Calculated properties

* RuCu<sub>3</sub>Al<sub>4</sub> (P4/mmm): HSE06 frequency of the lowest Γ-point optical mode (negative values denote imaginary frequencies) 93.54 1/cm
* β-Ga<sub>2</sub>O<sub>3</sub> (C2/m): vdW-DF2 average volume per atom 11.6 Å^3/atom; vs lab value: volume 10.44 Å³/atom (273 K, diffraction)